Simulation summary

Formula & Space group & Functional & Remark & Result & measured \\
\hline
TlZrSe₂ & P6₃/mmc & DFT (r2SCAN) & - & largest atomic moment 0.45 μB; magnetisation 0.11 T; size of the spin polarisation at Fermi level 45 %; lead of parallel spins over the best other order 1 meV per magnetic atom & - \\
CoMnS2 & P-3m1 & r²SCAN+rVV10 & - & largest atomic moment 4.02 μB; magnetisation 0.00 T; size of the spin polarisation at Fermi level 0.0 %; lead of parallel spins over the best other order -16 meV per magnetic atom & - \\
Pt2MnAl & I4/mmm & DFT (r2SCAN) & - & largest atomic moment 3.97 μB; magnetisation 0.88 T; size of the spin polarisation at Fermi level 15 %; lead of parallel spins over the best other order 53 meV per magnetic atom & - \\
NpPtB₂ & R-3m & DFT (PBE) & - & largest atomic moment 3.58 μB; magnetisation 0.66 T; size of the spin polarisation at Fermi level 83 %; lead of parallel spins over the best other order 24 meV per magnetic atom & - \\
Cs3RuO4 & Imm2 & r²SCAN+rVV10 & - & largest atomic moment 0.44 μB; magnetisation 0.00 T; lead of parallel spins over the best other order -1 meV per magnetic atom & - \\
Li₁₁Co₆O₁₈ & Fdd2 & r²SCAN+U & - & largest atomic moment 1.07 μB; magnetisation 0.00 T; lead of parallel spins over the best other order -2 meV per magnetic atom & - \\
Pm₂S & P-3m1 & r²SCAN+rVV10 & 4f moments left out & largest atomic moment 0.20 μB; magnetisation 0.00 T; size of the spin polarisation at Fermi level 0.0 %; lead of parallel spins over the best other order -19 meV per magnetic atom & - \\
C15 LuFe₂ & Fd-3m & DFT (PBE) & - & largest atomic moment 1.83 μB; magnetisation 0.78 T; size of the spin polarisation at Fermi level 28 %; lead of parallel spins over the best other order 86 meV per magnetic atom & ordered moment = 1.7 μB (for Fe, by neutron diffraction), net moment = 0.967 μB/atom \\
CuZn2(AsO4)2 & P-1 & DFT (PBE) & - & largest atomic moment 0.61 μB; magnetisation 0.00 T; lead of parallel spins over the best other order -3 meV per magnetic atom & - \\
ZnMnO₂ & P3m1 & r²SCAN+U & - & largest atomic moment 3.98 μB; magnetisation 0.00 T; lead of parallel spins over the best other order -110.7 meV per magnetic atom & - \\
CaNiTi₂O₆ & R3 & r²SCAN+U & - & largest atomic moment 1.70 μB; magnetisation 0.00 T; lead of parallel spins over the best other order -1.8 meV per magnetic atom & - \\
SrLaFe2O6 & R-3 & r²SCAN+U & - & largest atomic moment 3.89 μB; magnetisation 0.40 T; size of the spin polarisation at Fermi level 100 %; lead of parallel spins over the best other order -49 meV per magnetic atom & - \\
Ba₂CoFeO₆ & P-3m1 & r²SCAN+U & - & largest atomic moment 2.60 μB; magnetisation 0.00 T; lead of parallel spins over the best other order -4 meV per magnetic atom & - \\
CeYPt₄ & F-43m & DFT (r2SCAN) & the magnetic order is undecided & largest atomic moment 0.91 μB; magnetisation 0.10 T; size of the spin polarisation at Fermi level 43 %; lead of parallel spins over the best other order 3.5 meV per magnetic atom & - \\
Y₂CrTe₄ & Fd-3m & DFT (PBE) & - & largest atomic moment 3.61 μB; magnetisation 0.19 T; size of the spin polarisation at Fermi level 100 %; lead of parallel spins over the best other order 42 meV per magnetic atom & - \\
CsPd₃Se₃S & P3m1 & DFT (r2SCAN) & - & largest atomic moment 0.12 μB; magnetisation 0.04 T; size of the spin polarisation at Fermi level 56 %; lead of parallel spins over the best other order 4 meV per magnetic atom & - \\
Li₂Mn₃O₅ & C2/m & DFT (r2SCAN) & - & largest atomic moment 3.64 μB; magnetisation 0.00 T; size of the spin polarisation at Fermi level 0.0 %; lead of parallel spins over the best other order -32 meV per magnetic atom & - \\
Y₃CI₃ & P-31m & DFT (r2SCAN) & - & largest atomic moment 0.09 μB; magnetisation 0.04 T; size of the spin polarisation at Fermi level 6 %; lead of parallel spins over the best other order 6.6 meV per magnetic atom & - \\
Ni₂AsO₆ & P312 & r²SCAN+U & - & largest atomic moment 1.76 μB; magnetisation 0.41 T; size of the spin polarisation at Fermi level 100 %; lead of parallel spins over the best other order 33 meV per magnetic atom & - \\
K2OsTaO6 & Imma & r²SCAN+rVV10 & - & largest atomic moment 1.27 μB; magnetisation 0.00 T; lead of parallel spins over the best other order -85 meV per magnetic atom & - \\
LiCo₃FeS₅ & P1 & r²SCANh & - & largest atomic moment 3.71 μB; magnetisation 0.06 T & - \\
MnFeVO₆ & P2₁ & r²SCAN+U & - & largest atomic moment 3.86 μB; magnetisation 0.00 T; lead of parallel spins over the best other order -57 meV per magnetic atom & - \\
RbRuCl₆ & C2/c & r²SCAN+rVV10 & - & largest atomic moment 1.76 μB; magnetisation 0.00 T; lead of parallel spins over the best other order -17 meV per magnetic atom & - \\
Sm2MnFeO6 & P21/c & r²SCAN+U & 4f moments left out & largest atomic moment 3.90 μB; magnetisation 0.00 T; lead of parallel spins over the best other order -78 meV per magnetic atom & - \\